With HSE06@PBE, we obtain for wurtzite ZnS in P63mc (+3% uniaxial strain along [1-100]) a calculated energy gap of 3.08 eV. Measurements on unstrained ZnS (2H, P63mc) find a band gap of 3.91 eV (2 K, gap at Gamma).
Calculations on Bi2MoO6 in Cmce with GLLB-SC yield a calculated energy gap of 0.65 eV. Measurements on Bi2MoO6 (Pca21) find a band gap of 2.7 eV (direct, approximate).
Calculations on ordered Mg₀.₂₅Hg₀.₇₅Te in Pm with r²SCAN (remark: doubtful) yield a calculated energy gap of 0.20 eV.
Calculations on Ta₄CN in P312 (biaxially strained by -1.6% in the (112̄0) plane) with PBEsol yield a calculated energy gap of 0.00 eV.
Calculations on ScGa₃O₆ in R32 with PBEsol yield a calculated energy gap of 3.36 eV.
Calculations on MnTe in P6₃/mmc (+1.5% (112̄0) biaxial strain, out-of-plane dimension fixed) with PBEsol yield a calculated energy gap of 0.00 eV. In the lab, MnTe (P63/mmc) shows a band gap of 1.3 eV (roughly, an indirect gap, at liquid-helium temperature, on a bulk sample).
With HSE06@PBE, we obtain for SnO₂ in P6₂22 a calculated energy gap of 3.68 eV. As measured, SnO2 (rutile, P42/mnm) has a band gap of 3.7 eV (0 K).
Calculations on ordered CaBr₀.₅I₁.₅ in P3m1 (at the lattice parameters of Pb₂BrI₃) with LDA yield a calculated energy gap of 3.54 eV.
With HSE06@PBE, we obtain for defect chalcopyrite HgAl2Se4 in I-4 (-3% biaxial strain in the (110) plane) a calculated energy gap of 2.22 eV.
Calculations on ordered Ge₁.₅Si₁.₅N₄ in P6̄ (biaxially strained by -1.5% in the (0001) plane) with revTPSS yield a calculated energy gap of 3.51 eV.
Calculations on Al₅PAsSb₃ in R3m with PBEsol yield a calculated energy gap of 0.30 eV.
With PW91, we obtain for NbWO4 in Cmmm (+2% biaxial strain in the (001) plane) a calculated energy gap of 0.00 eV.
Calculations on tetragonal TiBaO₃ in P4mm with HSE03 yield a calculated energy gap of 2.95 eV. In experiments on it, the band gap is 3.3 eV (n-type).
Calculations on CrTiCSi in R3m (pressure: 6 GPa) with PW91 yield a calculated energy gap of 0.00 eV.
With PBE0@PBE, we obtain for Zr2Br5Cl3 in P1 (+2.4% biaxial strain in the (010) plane) a calculated energy gap of 5.07 eV.
With HSE06, we obtain for ZnMg₂O₃ in P3̄m1 a calculated energy gap of 4.64 eV.
Calculations on Hf₂LaKO₆ in Amm2 with PBE yield a calculated energy gap of 3.54 eV.
With PBEsol, we obtain for YGa3O6 in R3 (-3% biaxial strain in the (0001) plane, other dimensions held) a calculated energy gap of 3.06 eV.
Calculations on K₃Cl₂Br in P6̄m2 (at the lattice parameters of Rb₃Cl₂Br) with PBE+D3(BJ) yield a calculated energy gap of 4.15 eV.
With HSE06, we obtain for AlGa₂ScO₆ in Cm a calculated energy gap of 5.13 eV.
Calculations on B2 RuTi with PW91 yield a calculated energy gap of 0.00 eV. Experiment gives it a band gap of 0 eV (B2, a metal, no gap).
With rSCAN, we obtain for GeSb₂S₄ in I4̄m2 (at the lattice parameters of GeSb₂Se₄) a calculated energy gap of 0.00 eV.
Calculations on ScInO₃ in R3c with PBEsol0 yield a calculated energy gap of 5.06 eV.
With HSE06@PBE, we obtain for baddeleyite-type HfO₂ a calculated energy gap of 5.86 eV. When it is measured, the band gap is 6.0 eV (monoclinic, approximate).